Computed values

## SbTaAs2F2 (P-6m2)
LDA results
density of states within about 0.2 eV of the Fermi level: 0.277 states/eV per atom

## HfTi3O8 (C222), +2.4% uniaxial strain along [010]
LDA results
volume: 11.8 Å³/atom

## cubic cesium trichlorogermanate (Pm-3m)
AM05 results
hole mass (harmonic mean over directions): 0.080 m_e
shear modulus (Hill average): 15.55 GPa
Young's modulus (Hill average): 39.27 GPa
elastic constant C11: 58.06 GPa
elastic constant C12: 12.34 GPa

## In4BAlAs5P (Cm)
PBE results
density: 4.984 g/cm³
mean distance to the nearest neighbour: 2.428 Å
lattice constant a: 18.26 Å
lattice constant b: 4.110 Å
lattice constant c: 8.228 Å
β of the conventional cell: 103.0 °

## tetragonal lead(II) titanate
LDA results
remark: doubtful
mean electron effective mass: 0.71 m_e

## 19H-carborundum, -1.5% biaxial strain parallel to (0001)
non-SCC DFTB (tight binding) results
volume: 10.3 Å³/atom
measured: unstrained SiC (P3m1): volume = 10.34 Å³/atom (diffraction)

## hcp elemental cadmium, -1% biaxial strain parallel to (0001)
PBE results
lattice constant a: 3.005 Å
lattice constant c: 5.721 Å
density: 8.345 g/cm³
mean distance to the nearest neighbour: 3.005 Å
shortest distance from Cd to its first shell of neighbours: 3.005 Å
longest distance from Cd to its first shell of neighbours: 3.345 Å
measured: unstrained Cd (distorted hexagonal, P63/mmc): density = 8.65 g/cm³; unstrained Cd (hexagonal, P63/mmc): a = 2.98, c = 5.62 Å

## Mn2Co2N (P4/mmm), -1% biaxial strain parallel to (110)
PBEsol results
density of states within about 0.2 eV of the Fermi level: 1.362 states/eV per atom
spin polarisation near the Fermi level: 17.92 %
largest spin moment on one atom: 1.663 μB
energy relative to the unstrained cell: 2.464 meV/atom
mean in-plane stress, positive in tension: -3.835 GPa

## LaNi2Si3 (P6/mmm)
PBE results
density of states within about 0.2 eV of the Fermi level: 0.468 states/eV per atom

## Pd3Bi2Se2 (C2/m), +2% biaxial strain in the (010) plane
PBEsol results
lattice constant a: 11.93 Å
lattice constant b: 8.240 Å
lattice constant c: 8.554 Å
density: 9.749 g/cm³
mean distance to the nearest neighbour: 2.565 Å
shortest distance from Bi to its first shell of neighbours: 2.790 Å
measured: Pd3Bi2Se2 (monoclinic parkerite-type, C2/m): a = 11.74, b = 8.434, c = 8.416 Å (single crystal, 296 K, single-crystal XRD, on the paper's own axes)

## YAlBN3 (P3m1)
HSEsol results
computed band gap: 2.68 eV

## yttrium sesquioxide (Y2O3) (P2_1/m), -0.75% biaxial strain parallel to (010)
MACE-MPA-0 (machine-learned potential) results
energy relative to the unstrained cell: 1.614 meV/atom
mean in-plane stress, positive in tension: -2.468 GPa

## calcium difluoride (CaF2) (P4/mmm)
PBEsol results
formation energy: -3.72 eV/atom
measured: CaF2 (Fm-3m): formation enthalpy = -1220 kJ/mol (298 K, thermochemical tables)

## InGe2SbS5, 2D sheet
LDA results
remark: doubtful
ionization energy: 5.69 eV

## 4H-Ag (P63/mmc)
PET-OMat-S (machine-learned potential) results
volume: 17.8 Å³/atom
measured: volume = 18.04 Å³/atom (diffraction)

## CSi7 (Amm2), +1% uniaxial strain along [010]
PBEsol results
volume: 17.4 Å³/atom

## hcp Fe (P63/mmc)
LDA results
remark: doubtful
bulk modulus: 350 GPa
measured: Fe (bcc, Im-3m): bulk modulus = 168 GPa

## Cd5Sn (R32), -1% biaxial strain parallel to (0001)
PET-OMat-S (machine-learned potential) results
volume: 24.0 Å³/atom

## LiO3Cl (Pnma)
PBEsol results
remark: doubtful
volume: 11.9 Å³/atom

## NiPt (P-6m2), +1.2% [0001] uniaxial strain
r2SCAN results
volume: 13.4 Å³/atom

## tungsten(IV) sulfide (WS2) (P6_3/mmc), +1.2% biaxial strain parallel to (0001)
MS2 results
mean electron effective mass: 0.55 m_e

## ScCd3Ag4 (Im-3m), cell parameters taken from Mg3ScAg4
PBE results
density of states at the Fermi level: 0.497 states/eV per atom

## NaLaHfTiO6 (F-43m)
r2SCAN results
remark: doubtful
mean electron effective mass: 0.67 m_e

## HfSiC2 (P63mc), +3% uniaxial strain along [11-20]
optB88-vdW results
computed smallest direct gap: 1.311 eV